- Li8ThO6 (R-3): DFT (r2SCAN) B0 83 GPa
- Rb7Er6IrS14 (R-3, No. 148): DFT (r2SCAN) G-modulus 29 GPa, Young's modulus of elasticity 74 GPa
- Ti2BC (C2/m, No. 12): DFT (r2SCAN) formation energy -0.96 eV/atom
- CrB2 (chromium diboride) (P63/mmc, No. 194): DFT (r2SCAN) (remark: the magnetic order is undecided) net spin moment 0.00 μB/atom
- BeRh2O4 (Pnma, No. 62): hybrid DFT (HSE06) calculated band gap Eg 2.83 eV
- Co5ZnAl4 (P4/mmm, No. 123): DFT (r2SCAN) formation energy -0.41 eV/atom
- Hf21Te8Se6 (Imm2, No. 44): r2SCAN+rVV10 volume 23.0 Å³/atom
- Sr7LaFeNb15O48 (P1), neutral O vacancy, O-rich: DFT (r2SCAN) defect formation enthalpy ΔHf 1.29 eV
- MgB7 (magnesium heptaboride) (Imma, No. 74), element: B: an NMR calculation (GIPAW in r2SCAN-L) largest span of ¹¹B's shielding 33.9 ppm
- Co2Ge (dicobalt germanide) (Pnma, No. 62), (100) surface: DFT (r2SCAN) vacuum work function 4.55 eV
- AsTe2 (C2/m, No. 12): r2SCAN+rVV10 formation energy 0.05 eV/atom
- Pd7In (Fm-3m, No. 225): DFT-LDA B0 211 GPa
- Hf3PbC2 (P63/mmc, No. 194): DFT (r2SCAN) net spin moment 0.00 μB/atom
- SnSe2 (stannic selenide) (Fdd2, No. 43): r2SCAN+rVV10 B0 16 GPa
- K2Pb2O3 (I213), (301) surface, against: GaAs: HSE06, as a correction to r2SCAN+rVV10 (remark: from the mean of two faces 0.3 eV apart; about 1.0 eV more on a face of like energy) IP (HSE06) 3.27 eV, HSE06 electron affinity 1.00 eV
- Ca2Cu2Zn (Immm): DFT (PBEsol) volume 20.1 Å³/atom
- CdAlBS4 (I-4, No. 82): r2SCAN+rVV10 formation energy ΔEcp relative to the most competing phases 17 meV atom⁻¹
- CsLaAu2Sb2 (P63/mmc): DFT (r2SCAN) net spin moment 0.00 μB/atom
- Ca3Dy2Ge3O12 garnet: hybrid DFT (HSE06) (remark: 4f levels left out) calculated band gap Eg 5.16 eV
- TiMo3C4 (R3m, No. 160): DFT (r2SCAN) volume 10.3 Å³/atom
- FeWO4 (ferrous tungstate) (P-1, No. 2): r2SCAN+U B0 151 GPa; vs expt.: FeWO4 (P2/c): bulk modulus = 136 GPa (powder, high-pressure XRD to 20 GPa)
- Ti8O15 (P-1), (1-11) surface: DFT (r2SCAN) vacuum work function 4.55 eV
- Mo2Si (P4/nmm): DFT (PBEsol) G-modulus 141 GPa, Young's modulus of elasticity 357 GPa
- Cs2PbTe2 (Ibam, No. 72): DFT (r2SCAN) volume 51.6 Å³/atom
- orthorhombic Cr2Mo3O12 (Pbcn): DFT (r2SCAN) volume 16.0 Å³/atom
- Cs3BP2 (C2/c, No. 15): HSEsol net spin moment 0.00 μB/atom
- Sc2TiO5 (P21/c, No. 14), pair: Sc Ti: PET-MAD, in a cluster expansion on structures that the potential relaxed and DFT didn't energy of ordering from the cluster expansion of a machine-learned force field 28 meV atom⁻¹
- NaLiS (Pnma, No. 62), (011) surface: DFT (r2SCAN) E_surf 0.56 J m⁻²
- BiBO3 (bismuth orthoborate) (P213, No. 198): QSGW with the vertex Eg (QSGW with vertex corrections) 7.67 eV, minimum direct band gap from QSGW with vertex corrections 7.69 eV
- Ba4ZnO (P4/nmm, No. 129), (110) surface: DFT (r2SCAN) vacuum work function 2.43 eV
- AgSbSiO5 (C2/c, No. 15): DFT (r2SCAN) volume 12.2 Å³/atom
- AuBiSb (P213, No. 198): DFT (r2SCAN) theoretical density 10.88 g/cm³, E_coh 2.79 eV/atom, total density of states (TDOS) at EF 0.472 per eV per atom